Computed values

compound; space group; functional; V/N [Å^3/atom]; lab value
Dion–Jacobson layered perovskite CsLaNb₂O₇; -; r2SCAN; 16; volume 15.49 Å³/atom (296 K, diffraction)
Mo₂Ru; Fm3̄m; PBE; 18; -